DFT results

| crystal | functional | VRH shear modulus G [GPa] | E_VRH [GPa] | Poisson's ratio from the Hill-averaged bulk and shear moduli | vL (polycrystal) [km s⁻¹] | vt (polycrystal) [km s⁻¹] | experimental value |
|---|---|---|---|---|---|---|---|
| titanium dioxide(B) | GFN1-xTB (tight binding) | 66.50 | 172.6 | 0.297 | 7.428 | 3.989 | TiO2 (P42/mnm): Poisson's ratio = 0.276 (Hill average of measured elastic constants); TiO2 (phase not stated): Young's modulus = 283 GPa (298 K, isotropic average from single-crystal elastic constants); TiO2 (rutile, P42/mnm): shear modulus = 108.1 GPa, longitudinal speed of sound = 9.21 km/s (isotropic polycrystalline average), transverse speed of sound = 5.04 km/s (isotropic polycrystalline average) |